Computed values

[r2SCAN] sodium lithium manganese chloride NaLiMn2Cl6 (space group P21212): largest altermagnetic splitting = 0.18 eV, mean altermagnetic splitting = 0.038 eV, lead of the best altermagnetic order over the best other = 11.3 meV per magnetic atom
[r2SCAN] zirconium tungsten cobalt boride ZrWCoB6 (space group Pmma): energy of formation = -0.5 eV per atom
[r2SCAN+U] iron vanadium molybdenum oxide FeVMoO7 (space group P21/c): volume = 19 Å³ per atom [measured: FeVMoO7 (P-1): volume 14.30 Å³/atom (153 K, diffraction)]
[r2SCAN] Rb2PdSb2 (space group Cmcm): net moment = 0.0 μB per atom